| Formula | Space group | System | Theory | Remark | Result | experimental value |
|---|---|---|---|---|---|---|
| tetragonal Ag<sub>2</sub>Li<sub>2</sub>OI<sub>2</sub> | I4/mmm | constrained to the Na<sub>2</sub>Li<sub>2</sub>OI<sub>2</sub> lattice | HSE06@PBE | - | calculated minimum direct band gap 3.521 eV | - |
| cubic NbC | - | at a pressure of 3 GPa | RPBE | - | near-Fermi-level density of states (DOS, window half-width ≈ 0.2 eV) 0.372 states/eV per atom; Fermi velocity averaged over the Fermi surface 8.007 10⁵ m/s | - |
| trigonal ordered AlP<sub>0.5</sub>Sb<sub>0.5</sub> | P3m1 | - | HSEsol | - | calculated minimum direct band gap 0.912 eV | - |
| monoclinic YGaAl<sub>4</sub>N<sub>6</sub> | Cm | +1% (001) biaxial strain | DFT-PBE | doubtful | hole conductivity effective mass (directional harmonic mean) 2.132 m₀ | - |
| orthorhombic CaAl<sub>2</sub>HfO<sub>6</sub> | Imm2 | - | DFT-PBEsol | - | conduction-band effective mass 1.09 m₀ | - |
| rhombohedral LuGa<sub>2</sub>AlO<sub>6</sub> | R3 | - | SevenNet-0 (machine-learned potential) | without LO-TO splitting | top zone-centre optical mode 661 1/cm | - |
| trigonal ordered MgBr<sub>1.5</sub>I<sub>0.5</sub> | P3m1 | at a pressure of 1 GPa | PET-OMat-S+D3(BJ) (machine-learned potential) | - | atomic volume 27 Å³ per atom | - |
| cubic Ti<sub>6</sub>IrAg | Pm-3 | - | WC | doubtful: it includes the strain energy of another functional's geometry | enthalpy of formation -0.3 eV/atom | - |
| Pt2PdNiSi4 | Pm | at 20 GPa | DFT-r2SCAN | - | calculated energy gap 0.0 eV | - |
| rhombohedral AgCuPdSn | R3m | at a pressure of 6 GPa | PBEsol+D3(BJ) | - | near-Fermi-level density of states (DOS, window half-width ≈ 0.2 eV) 0.326 states/eV per atom | - |
| monoclinic GaAlO<sub>3</sub> | Cm | under uniaxial strain of -1% in the [001] direction | DFT-PBEsol | - | atomic volume 10 Å³ per atom | - |
| Cs4InVP4 | No. 23 | - | DFT-PBE | - | enthalpy of formation -0.4 eV/atom | - |
| orthorhombic AgCuS | Cmcm | -2.4% (010) biaxial strain | DFT-PBE | - | maximum first-shell bond length around silver 2.441 Å; strain perpendicular to the (010) plane 2.009 % | - |
| Mo6NiSe8 | R-3 | - | DFT-PBEsol | - | atomic volume 19 Å³ per atom | - |
| orthorhombic MoO<sub>3</sub> | Cmcm | +3% (010) biaxial strain | rev-vdW-DF2 | - | atomic volume 13 Å³ per atom | unstrained MoO3 (Pnma): volume = 12.68 Å³/atom (293 K, diffraction) |
| rhombohedral In<sub>6</sub>AlP<sub>4</sub>As<sub>3</sub> | R3m | under uniaxial strain of +1% in the [0001] direction | DFT-PBEsol | - | strain energy 0.825 meV per atom; applied uniaxial stress (σ > 0 for tension) 1.036 GPa | - |